Simulation summary

According to r2SCAN, Cr7Mo (#166) has a largest atomic moment of 2.50 μB, a magnetisation of 0.00 T, a size of the spin polarisation at Fermi level of 0.00 % and a lead of parallel spins over the best other order of -257 meV per magnetic atom.
According to r2SCAN, Ga3PdHg8Cu4S16 (#82) has a largest atomic moment of 0.72 μB, a magnetisation of 0.00 T and a lead of parallel spins over the best other order of -74 meV per magnetic atom.
According to r²SCANh, Mn2SrF6 (#162) has a largest atomic moment of 4.27 μB, a magnetisation of 0.86 T and a lead of parallel spins over the best other order of 0.0 meV per magnetic atom.
According to r²SCAN+U, V8In7SbO28 (#5) (remark: the magnetic order is undecided) has a largest atomic moment of 1.34 μB, a magnetisation of 0.00 T and a lead of parallel spins over the best other order of -5 meV per magnetic atom.
At the r2SCAN level, Sn3MnCu8Se4S8 (#8) (remark: the magnetic order is undecided) shows a largest atomic moment of 3.95 μB, a magnetisation of 0.08 T and a size of the spin polarisation at Fermi level of 15 %.
According to r²SCAN+rVV10, IrFeO4 (#109) has a largest atomic moment of 3.61 μB, a magnetisation of 0.00 T and a lead of parallel spins over the best other order of -6 meV per magnetic atom.
When Al2CoO4 (Fd-3m) is measured, the ordered moment is 1.9 μB (spinel, for Co, collinear, along [001]). According to r²SCANh, cobalt blue (Al2CoO4) has a largest atomic moment of 2.48 μB, a magnetisation of 0.00 T and a lead of parallel spins over the best other order of -13 meV per magnetic atom.
According to r²SCAN+rVV10, Gd2Ni2Al (Immm) (remark: the magnetic order is undecided) has a largest atomic moment of 7.13 μB, a magnetisation of 0.00 T, a size of the spin polarisation at Fermi level of 0.00 % and a lead of parallel spins over the best other order of -4 meV per magnetic atom.
At the r²SCAN+U level, Lu24Cu23TiO72 (P-1) (remark: the magnetic order is undecided) shows a largest atomic moment of 0.31 μB and a magnetisation of 0.01 T.
According to r2SCAN, Ti4FeCoS8 (#2) has a largest atomic moment of 3.02 μB, a magnetisation of 0.17 T, a size of the spin polarisation at Fermi level of 58 % and a lead of parallel spins over the best other order of 12 meV per magnetic atom.
At the r²SCAN+U level, SnCu8Sr7O16 (#5) (remark: the magnetic order is undecided) shows a largest atomic moment of 0.43 μB, a magnetisation of 0.02 T and a size of the spin polarisation at Fermi level of 38 %.
In the lab, AlFe3 (Fm-3m) shows an ordered moment of 1.5 μB (for Fe). In the lab, AlFe3 (phase not stated) shows a saturation magnetisation of 1.4 T (13 wt% Al). At the r2SCAN level, L12 AlFe3 (#221) shows a largest atomic moment of 2.58 μB, a magnetisation of 1.74 T, a size of the spin polarisation at Fermi level of 47 % and a lead of parallel spins over the best other order of 136 meV per magnetic atom.
Experiment gives VCdO3 (Pnma) a net moment of 0.2 μB/atom (roughly, at 2 K, by SQUID magnetometry, on a polycrystal). At the r2SCAN level, VCdO3 (#62) (remark: the magnetic order is undecided) shows a largest atomic moment of 0.71 μB, a magnetisation of 0.17 T and a lead of parallel spins over the best other order of 1 meV per magnetic atom.
According to r²SCAN+rVV10, IrIn6O12 (#148) has a largest atomic moment of 1.14 μB, a magnetisation of 0.00 T and a lead of parallel spins over the best other order of -5 meV per magnetic atom.
According to r2SCAN, AuGd3O6 (#2) has a largest atomic moment of 6.86 μB, a magnetisation of 0.00 T and a lead of parallel spins over the best other order of -4 meV per magnetic atom.
At the r2SCAN level, Tc4CeP2 (#136) (remark: the magnetic order is undecided) shows a largest atomic moment of 0.49 μB, a magnetisation of 0.00 T, a size of the spin polarisation at Fermi level of 0.00 % and a lead of parallel spins over the best other order of -3 meV per magnetic atom.
At the r²SCAN+rVV10 level, EuLa2O3 (#164) (remark: the magnetic order is undecided) shows a largest atomic moment of 6.60 μB, a magnetisation of 0.82 T, a size of the spin polarisation at Fermi level of 9 % and a lead of parallel spins over the best other order of 2 meV per magnetic atom.
At the HSE06 level, Fe2P2O7 (#2) shows a largest atomic moment of 3.39 μB, a magnetisation of 0.00 T and a lead of parallel spins over the best other order of -3 meV per magnetic atom.
According to r2SCAN, AuTi6Sb (#200) (remark: the magnetic order is undecided) has a largest atomic moment of 0.21 μB, a magnetisation of 0.00 T, a size of the spin polarisation at Fermi level of 0.00 % and a lead of parallel spins over the best other order of -1 meV per magnetic atom.
According to r2SCAN, Bi8MnAl7B16O48 (#5) (remark: the magnetic order is undecided) has a largest atomic moment of 3.13 μB, a magnetisation of 0.04 T and a lead of parallel spins over the best other order of 0.0 meV per magnetic atom.
At the r²SCAN+U level, Mo8VGa7O32 (#42) (remark: the magnetic order is undecided) shows a largest atomic moment of 1.42 μB, a magnetisation of 0.09 T and a lead of parallel spins over the best other order of -8 meV per magnetic atom.
At the r2SCAN level, VZr15O32 (#1) (remark: the magnetic order is undecided) shows a largest atomic moment of 0.83 μB, a magnetisation of 0.02 T and a lead of parallel spins over the best other order of 0.0 meV per magnetic atom.
According to r2SCAN, MoTa63N64 (#139) (remark: the magnetic order is undecided) has a largest atomic moment of 1.12 μB, a magnetisation of 0.02 T and a size of the spin polarisation at Fermi level of 5 %.
At the r2SCAN level, Cu16Zn8Sn7ReS32 (I-4) (remark: the magnetic order is undecided) shows a largest atomic moment of 0.44 μB, a magnetisation of 0.01 T and a lead of parallel spins over the best other order of -1 meV per magnetic atom.
When CrLaO3 (Pnma) is measured, the ordered moment is 2.8 μB (powder, for Cr, neutron diffraction). According to r²SCAN+U, CrLaO3 (#167) has a largest atomic moment of 2.37 μB, a magnetisation of 0.00 T and a lead of parallel spins over the best other order of -68 meV per magnetic atom.
According to r²SCAN+U, Cr4Sn3CP8O32 (#8) (remark: the magnetic order is undecided) has a largest atomic moment of 3.07 μB, a magnetisation of 0.29 T and a lead of parallel spins over the best other order of 0.0 meV per magnetic atom.
According to r²SCAN+U, MnCa2F6 (#139) has a largest atomic moment of 4.44 μB, a magnetisation of 0.00 T and a lead of parallel spins over the best other order of -5 meV per magnetic atom.
At the r²SCAN+rVV10 level, CdAgF6 (#2) shows a largest atomic moment of 0.39 μB, a magnetisation of 0.00 T and a lead of parallel spins over the best other order of -2 meV per magnetic atom.
According to r2SCAN, V3Ca5O13 (#176) has a largest atomic moment of 0.88 μB, a magnetisation of 0.00 T and a lead of parallel spins over the best other order of -12 meV per magnetic atom.
At the r2SCAN level, ZnRu2O6 (P42/mnm) shows a largest atomic moment of 1.25 μB, a magnetisation of 0.00 T and a lead of parallel spins over the best other order of -167 meV per magnetic atom.
According to r²SCAN+U, Co2Ca3Ge3O12 (#230) has a largest atomic moment of 3.07 μB, a magnetisation of 0.00 T and a lead of parallel spins over the best other order of -11 meV per magnetic atom.
According to r2SCAN, AlGa3Ni9Mn3 (#123) has a largest atomic moment of 3.63 μB, a magnetisation of 0.95 T, a size of the spin polarisation at Fermi level of 4 % and a lead of parallel spins over the best other order of 25 meV per magnetic atom.